monoclinic cobalt trifluoride [C2/c]
functional: r²SCAN+U
max. atomic moment: 3.10 μB
energy change from FM to the most stable non-FM ordering: -129.1 meV per magnetic atom
measured: CoF3 (R-3c): ordered moment 4.4 μB (for Co, 4.2 K)

TlCdI3 [Cc]
functional: r2SCAN
net magnetization: 0.00 Bohr magnetons per atom

rhombohedral CoMn2MoO6 [R3]
functional: r²SCAN+U
E_f: -1.85 eV/atom

orthorhombic BiHgS2Cl [Pnma]
functional: r²SCAN+rVV10
theoretical E_g: 1.15 eV

Sn2P2S6 [Cm]
functional: r²SCAN+rVV10
atomic volume: 25.4 A^3/atom
measured: Sn2P2S6 (P21/c): volume 22.66 Å³/atom (diffraction)

tetragonal CeMg2Si2 [P4/mmm]
functional: r2SCAN
E_f: -0.48 eV/atom

orthorhombic La2Al3 [Cmcm]
functional: r2SCAN
mass per unit volume: 4.33 g/cm3
E_hull (compound itself excluded from the hull): 41 meV atom⁻¹
cohesive energy E_c: 4.20 eV/atom
electronic density of states at the Fermi level N(E_F): 0.56 per eV per atom

orthorhombic La2MnAs2S [Pmmn]
functional: r2SCAN
atomic volume: 26.0 A^3/atom